Calculated properties

r2SCAN meta-GGA run on CFe₃Ge [C2/c] (remark: metallic, and in good metals electrons carry most of the heat) finished: bulk modulus divided by modulus of rigidity = 2.61, longitudinal elastic wave velocity (vl) = 5.55 km/s, shear-wave speed cs = 2.80 km/s, mean sound velocity vm = 3.14 km/s, ΘD = 417 K, lower limit of lattice thermal conductivity = 1.2 W/mK
r2SCAN meta-GGA run on GeMg₃Rh₄ [I4/mmm] (remark: metallic, and in good metals electrons carry most of the heat) finished: bulk modulus divided by modulus of rigidity = 1.83, longitudinal elastic wave velocity (vl) = 5.68 km/s, shear-wave speed cs = 3.20 km/s, mean sound velocity vm = 3.55 km/s, ΘD = 437 K, lower limit of lattice thermal conductivity = 1.1 W/mK
r2SCAN meta-GGA run on stannite CZGeS [I-42m] finished: bulk modulus divided by modulus of rigidity = 2.25, longitudinal elastic wave velocity (vl) = 5.49 km/s, shear-wave speed cs = 2.90 km/s, mean sound velocity vm = 3.24 km/s, ΘD = 365 K, lower limit of lattice thermal conductivity = 0.90 W/mK [experimental value: Debye temperature 340 K (polycrystal, from elastic constants, from ultrasonic pulse-echo speeds of sound)]
r2SCAN meta-GGA run on Pd₂Te₃ [R-3] (remark: metallic, and in good metals electrons carry most of the heat) finished: bulk modulus divided by modulus of rigidity = 2.76, longitudinal elastic wave velocity (vl) = 3.27 km/s, shear-wave speed cs = 1.61 km/s, mean sound velocity vm = 1.81 km/s, ΘD = 186 K, lower limit of lattice thermal conductivity = 0.43 W/mK